Simulation summary

CeFe2Ge2 (space group I4/mmm)
functional: LDA
theoretical band gap Eg: 0.00 eV
observed: band gap 0 eV (a metal, no gap)